DFT results

With DFT (PBEsol), we obtain for ordered In0.5Ga0.5BP2 (Amm2, #38) a volume of 16.5 Å³ per atom.
Calculations on Sn2Si2CGe3 (Pmm2, #25) with HISS yield a calculated band gap of 0.00 eV.
Calculations on cristobalite-like BPO4 (at 12 GPa) with DFT (PBEsol) yield an elastic constant C33 of 236.5 GPa, an elastic constant C44 of 101.6 GPa, an isotropic Poisson ratio (VRH) of 0.220, a polycrystalline longitudinal sound velocity of 7.847 km/s, a polycrystalline transverse sound velocity of 4.700 km/s and a θ_D^el of 744.2 K.
Calculations on Cu2MnSnSSe3 (Cm, #8) with r2SCAN meta-GGA yield a net magnetization of 0.62 μB/atom.
Calculations on Sr2PtCu3 (R-3m, #166) with DFT (PBEsol) yield a bulk modulus B_0 of 78 GPa.
With HISS, we obtain for YBr3 (R-3, #148) a calculated band gap of 5.57 eV.
Calculations on Cs2TlInBr4 (P2/m, #10) with MACE-MPA-0 (machine-learned potential) yield a G_Hill of 5.81 GPa, a VRH Young's modulus of 15.24 GPa, an isotropic Poisson ratio (VRH) of 0.311, a polycrystalline longitudinal sound velocity of 2.222 km/s, a polycrystalline transverse sound velocity of 1.164 km/s and a θ_D^el of 110.0 K.
Calculations on Al6PAs3Sb2 (P3m1) with GAM yield a calculated lowest direct bandgap of 0.411 eV.
With HSE06 hybrid DFT, we obtain for high-temperature Ru2Ge3 (at 3 GPa) a cell parameter a of 5.681 Å, a unit-cell parameter c of 9.171 Å, a ρ of 9.426 g cm⁻³, a mean nearest-neighbor separation of 2.387 Å, a shortest Ge–X distance (X in the first shell) of 2.362 Å and a largest Ge–ligand distance in the first coordination shell of 2.579 Å. Experimentally, Ru2Ge3 (orthorhombic Ru2Ge3 type, Pbcn) at ambient pressure has a density of 9.23 g/cm³ (X-ray density). Experimentally, Ru2Ge3 (tetragonal Ru2Si3 type, P-4c2) at ambient pressure has a = 5.709 Å (x-ray diffraction).
With optPBE-vdW, we obtain for Ga2TeSe (P-6m2) (remark: without LO-TO splitting) a maximum zone-center phonon frequency (no LO-TO splitting) of 278 1/cm.
With MACE-MPA-0 (machine-learned potential), we obtain for scheelite-type SrWO4 (-0.75% uniaxial strain along [110]) a volume of 15.4 Å³ per atom.
With r2SCAN+D4, we obtain for Sr6Mg3Zn2Cu (Cmmm, #65) (remark: doubtful: it includes the strain energy of another functional's geometry) a ΔH_f of -0.04 eV atom⁻¹.
With PET-OMat-S (machine-learned potential), we obtain for Mo5Ir (Cmmm) a lowest optical-branch frequency at the BZ center (negative for an imaginary mode) of 75.00 1/cm.
Calculations on BaO (P63/mmc, #194) with HSE06 hybrid DFT yield a calculated lowest direct bandgap of 3.458 eV. In the lab, BaO (NaCl type, Fm-3m) shows a smallest direct gap of 3.98 eV (single crystal, 2 K, direct gap at X point).
With r2SCAN meta-GGA, we obtain for ordered Sn2.5Si1.5Pb (R3m, #160) a calculated band gap of 0.00 eV.
With DFT (PBEsol), we obtain for V3Rh5 (Amm2, #38) a ρ(300 K) of 43.2 uOhm cm.
Calculations on Fe3Ni4Ga (P4/mmm) with HISS (remark: doubtful: it relaxed to a cell whose proportions differ from the given one's by over 8%) yield a net magnetization of 1.57 μB/atom.
Calculations on HfSn2O6 (P-31m, #162) (+1.2% uniaxial strain along [0001]) with DFT (PBEsol) yield a lowest optical-branch frequency at the BZ center (negative for an imaginary mode) of 99.24 1/cm, an average high-frequency dielectric constant of 4.669, a static refractive index n(0) averaged over directions of 2.161 and a Δn (n_e − n_o) of -0.054.
Calculations on Ta3Ir2In3 (P-62m, #189) with DFT (PBEsol) yield a lowest optical-branch frequency at the BZ center (negative for an imaginary mode) of 82.40 1/cm, a phonon-limited in-plane resistivity ρ_ab at 300 K of 75.35 uOhm cm, a phonon resistivity ρ_ph parallel to c at T = 300 K of 59.63 uOhm cm, an electron-phonon interaction constant lambda of 0.677 and a 300 K electron mean free path of 3.835 nm.
Calculations on CuAgHgSnSe4 (I-4, #82) with HSE12 yield a m_e* of 0.07 m_e.
With r2SCAN meta-GGA, we obtain for Li2HgBr4 (I-42m, #121) (at 0.5 GPa) a cell parameter a of 5.843 Å, a unit-cell parameter c of 11.57 Å, a ρ of 4.489 g cm⁻³ and a mean nearest-neighbor separation of 2.531 Å.
Calculations on ordered W0.5Mo0.5Se2 (R3m, #160) (on the lattice of WMoS4) with HSE06 hybrid DFT yield a calculated lowest direct bandgap of 2.181 eV. When unstrained W0.5Mo0.5Se2 (alloy, P63/mmc) is measured, the smallest direct gap is 1.6 eV (80 K, reflectance).
With DFT (PBEsol), we obtain for CaNb2Ru3 (P4/mmm, #123) a lowest optical-branch frequency at the BZ center (negative for an imaginary mode) of 78.55 1/cm, a phonon-limited in-plane resistivity ρ_ab at 300 K of 29.02 uOhm cm, a phonon resistivity ρ_ph parallel to c at T = 300 K of 23.68 uOhm cm, an electron-phonon interaction constant lambda of 0.186 and a 300 K electron mean free path of 17.23 nm.
Calculations on Sr3Au2Mg2P4 (P-3m1) with r2SCAN meta-GGA (remark: without LO-TO splitting) yield a maximum zone-center phonon frequency (no LO-TO splitting) of 341 1/cm.